First-principles data

Crystal, Symmetry, Functional, Cell volume per atom [A^3/atom], observed
Cs₂EuO₂, P1̄, r²SCAN, 30, -
AgSi₃As₅, C222₁, r2SCAN+rVV10, 22, -
Ti₂O₃(SO₄), C2, r2SCAN+rVV10, 11, -
Cu2O, Fd-3m, r2SCAN+rVV10, 24, Cu2O (Pn-3m): volume = 12.97 Å³/atom (diffraction)